crystal & symmetry & case & theory & calculated band gap E$_{g}$ [eV] & measured \\
\hline
LiNaO$_{4}$Ta$_{2}$ & P-3m1 & +0.8% biaxial strain parallel to (0001) & DFT (PBE) & 1.4 & - \\
B1 lead telluride & - & -0.5% biaxial strain parallel to (110) & PBE0@PBE & 1.6 & unstrained PbTe (rock salt, Fm-3m): band gap 0.31 eV (300 K) \\
ordered Hf$_{0.5}$Zr$_{0.5}$O$_{2}$ & C2/m & C2/m atomic arrangement with 25% mixed pairs & HSE06@PBE & 6.0 & - \\
MgZn2O3 & P63mc & +3% biaxial strain in the (10-10) plane & DFT (PBE) & 1.1 & MgZn2O3 (alloy, P63mc): band gap 3.99 eV (film, optical transmission) \\
AlIn3O6 & R-3 & - & r²SCAN0 & 4.5 & - \\
ordered W$_{0.5}$Mo$_{0.5}$S$_{2}$ & P-6m2 & -1% biaxial strain parallel to (0001) & hybrid DFT (HSE06) & 1.4 & unstrained W0.5Mo0.5S2 (alloy, P63/mmc): band gap 1.4 eV (photoluminescence at ambient conditions) \\
In3AlGa2N6 & P31m & - & PBE0@PBE & 2.3 & - \\
C$_{2}$WZr & Pmm2 & under uniaxial strain of -3% in the [001] direction & DFT (PBE) & 0.0 & - \\